First-principles data

L12 Al<sub>3</sub>Li, +0.75% [111] uniaxial strain / DFT-LDA (remark: without LO-TO splitting) / highest phonon wavenumber at q = 0 (without LO–TO splitting) 381 cm-1
ScLa (space group No. 123) / r2SCAN meta-GGA (remark: doubtful: it relaxed to a cell whose proportions differ from the given one's by over 8%; without LO-TO splitting) / highest phonon wavenumber at q = 0 (without LO–TO splitting) 165 cm-1
GaLiTe<sub>2</sub> (space group No. 166) / PET-OMAD-S (machine-learned potential) (remark: without LO-TO splitting) / highest phonon wavenumber at q = 0 (without LO–TO splitting) 276 cm-1; vs lab value: GaLiTe2 (I-42d): highest zone-centre phonon 340 cm⁻¹ (Raman and infrared spectra)
InGaSb<sub>2</sub> (space group No. 12) / DFT-LDA (remark: without LO-TO splitting) / highest phonon wavenumber at q = 0 (without LO–TO splitting) 143 cm-1
LuGa3O6 (space group Cm) / GGA-PBEsol (remark: doubtful: it relaxed to a cell whose proportions differ from the given one's by over 8%; without LO-TO splitting) / highest phonon wavenumber at q = 0 (without LO–TO splitting) 759 cm-1
SnSSe (space group P63mc), +0.8% biaxial strain in the (0001) plane / PBE+D3(BJ) (remark: without LO-TO splitting) / highest phonon wavenumber at q = 0 (without LO–TO splitting) 310 cm-1
Mn<sub>3</sub>SeO<sub>6</sub> (space group No. 146) / PET-OMat-S (machine-learned potential) (remark: without LO-TO splitting) / highest phonon wavenumber at q = 0 (without LO–TO splitting) 535 cm-1
NbLiP<sub>3</sub>O<sub>10</sub>H (space group No. 5) / MACE-MPA-0 (machine-learned potential) (remark: without LO-TO splitting) / highest phonon wavenumber at q = 0 (without LO–TO splitting) 1272 cm-1
GaSe, sheet, -1.2% biaxial strain in its plane / AM05 (remark: without LO-TO splitting) / highest phonon wavenumber at q = 0 (without LO–TO splitting) 311 cm-1
Sb<sub>2</sub>Ga<sub>2</sub>P<sub>3</sub>As (space group No. 6) / MACE-MPA-0 (machine-learned potential) (remark: without LO-TO splitting) / highest phonon wavenumber at q = 0 (without LO–TO splitting) 304 cm-1
Nb<sub>2</sub>TaP<sub>3</sub> (space group No. 187) / PET-OMAD-S (machine-learned potential) (remark: without LO-TO splitting) / highest phonon wavenumber at q = 0 (without LO–TO splitting) 393 cm-1
Hf (space group P6/mmm) / PET-OMat-S (machine-learned potential) (remark: without LO-TO splitting) / highest phonon wavenumber at q = 0 (without LO–TO splitting) 105 cm-1
CuTi (space group No. 166) / PET-MAD-S 1.6 (machine-learned potential) (remark: without LO-TO splitting) / highest phonon wavenumber at q = 0 (without LO–TO splitting) 264 cm-1
NiPdGe<sub>2</sub>Co<sub>4</sub>O<sub>8</sub> (space group No. 12) / MACE-MPA-0 (machine-learned potential) (remark: without LO-TO splitting) / highest phonon wavenumber at q = 0 (without LO–TO splitting) 690 cm-1
MnInH<sub>3</sub> (space group No. 160) / GGA-PBEsol (remark: without LO-TO splitting) / highest phonon wavenumber at q = 0 (without LO–TO splitting) 1277 cm-1
cubic TiSrO<sub>3</sub> (space group No. 221) / DFT-LDA (remark: without LO-TO splitting) / highest phonon wavenumber at q = 0 (without LO–TO splitting) 559 cm-1; vs lab value: highest zone-centre phonon 546.1 cm⁻¹ (cubic perovskite, single crystal, 300 K, FTIR reflectivity)